Task: estimate the r2SCAN meta-GGA result for the Ir_Co defect in full-Heusler MnCo2Al (1 of 16 replaced).
Answer: density of states within about 0.4 eV of the Fermi energy 0.658 states/eV per atom, spin polarisation near the Fermi level 31.66 %, total spin magnetic moment of the cell 32.86 μ_B and highest spin magnetic moment among all atomic sites 2.948 μ_B

Q: What does HSE06 hybrid DFT give for LaCe2Fe3Ge9 [Fmm2]?
A: The computed bandgap energy is 0.00 eV.

Q: What does r2SCAN+rVV10 give for an ultrathin sheet of MnC2O6 [R-3] (1 layer thick) (remark: doubtful)?
A: The electron effective mass m* is 5.95 m_e.

Q: What does GGA-PBEsol give for the neutral Ni_I defect in LiNi2IO6 [R3] (40 atoms per supercell) (remark: doubtful: the moment doesn't fit the electron count, so bands are partly filled on this k-mesh)?
A: The total spin magnetic moment of the cell is 5.417 μ_B and the highest spin magnetic moment among all atomic sites is 1.067 μ_B.

Q: What does r2SCAN meta-GGA give for the In_Mg defect (4-fold site) in Mg2Zn4S5Te [P3] (1 of 6 replaced)?
A: The total spin magnetic moment of the cell is 1 μ_B and the highest spin magnetic moment among all atomic sites is 0.257 μ_B.

Task: estimate the r2SCAN+D3(BJ) result for the In4PAs2Sb (100) surface [I-42m] (12.3 Å thick layer).
Answer: E_surf 1.07 J/m²

Task: estimate the HSE03 result for Zr3Ta2Ti3Si8 [Pm].
Answer: density of states within about 0.4 eV of the Fermi energy 0.411 states/eV per atom

Task: estimate the r2SCAN meta-GGA result for the PtAg2Cu3 (110) surface [Pmmm] (4.4 Å thick layer) (remark: doubtful).
Answer: density of states within about 0.2 eV of the Fermi energy 0.310 states/eV per atom

Task: estimate the r2SCAN meta-GGA result for Hf2N2Se [Immm].
Answer: a-axis lattice constant 3.573 Å, cell parameter along the b axis 4.117 Å, lattice constant c 11.88 Å, D_calc 8.816 g/cm³, mean nearest-neighbour distance 2.255 Å and min. internuclear distance 2.128 Å

Task: estimate the HSE06 hybrid DFT result for the (110) surface of LaYRuCu [F-43m] (7.3 Å film).
Answer: computed bandgap energy 0.00 eV

Task: estimate the HSE06 hybrid DFT result for the Zn_Al defect in V7Al [R-3m] (1 of 4 replaced).
Answer: density of states within about 0.4 eV of the Fermi energy 0.858 states/eV per atom

Q: What does r2SCAN meta-GGA give for the Bi (11-20) surface [P63/mmc] (10.7 Å thick layer)?
A: The E_surf is 0.18 J/m².
As measured, Bi (phase not stated) has a mean surface energy of 0.55 J/m² (523 K).

Q: What does GGA-PBEsol give for CdSnGe2O6 [C2/c]?
A: The min. internuclear distance is 1.724 Å.

Q: What does r2SCAN meta-GGA give for Mg2Cd2STe3 [Cm]?
A: The ΔHf is -0.89 eV atom⁻¹.

Task: estimate the GGA-PBEsol result for the NbPt3Al2 (101) surface [P4/mmm] (10.9 Å thick layer).
Answer: density of states within about 0.2 eV of the Fermi energy 0.524 states/eV per atom

Task: estimate the r2SCAN meta-GGA result for the MoInO4 (001) surface [P21/c] (7.3 Å thick layer).
Answer: computed min. direct gap 1.743 eV

Q: What does GGA-PBEsol give for the TbPtP (11-20) surface [P-6m2] (4.1 Å thick layer)?
A: The mean nearest-neighbour distance is 2.513 Å, the film thickness t from the outermost nuclear positions is 2.218 Å and the min. internuclear distance is 2.363 Å.

Q: What does r2SCAN meta-GGA give for the neutral V_Pt defect (next to 4 Pt, 7 Zn and 1 Zr) in ZrPt6Zn5 [C2/m] (relative to the pure elements, supercell of 36 atoms)?
A: The formation energy E_f is 1.78 eV.

Q: What does optPBE-vdW give for the Ti2V2Ir (101) surface [I4/mmm] (11.9 Å thick layer) (remark: doubtful: it includes the strain energy of another functional's geometry)?
A: The E_surf is 2.54 J/m².

Task: estimate the GGA-PBEsol result for Co2FeSi [Pm-3m].
Answer: ΔHf -0.36 eV atom⁻¹
In experiments on Co2FeSi (Fm-3m), the formation enthalpy is -154 kJ/mol, or -0.398 eV/atom (powder, 298 K, high-temperature direct synthesis calorimetry).

Q: What does optB88-vdW give for a (0001) film of Sc6Sn2O (about 10 Å thick (on the ordered crystal's own axes), with Al for the outermost Sc)?
A: The work function Φ is 4.18 eV.

Q: What does DFT-LDA give for BaPb4Te5 [Immm]?
A: The computed bandgap energy is 1.09 eV.

Q: What does r2SCAN+SOC give for MgMoPt6 [P4/mmm]?
A: The density of states within about 0.4 eV of the Fermi energy is 0.650 states/eV per atom.

Q: What does r2SCAN meta-GGA give for the neutral La_Al defect (site 1 of 4) in SrLa3Al8 [Cm] (relative to the pure elements, supercell of 36 atoms)?
A: The formation energy E_f is 1.83 eV.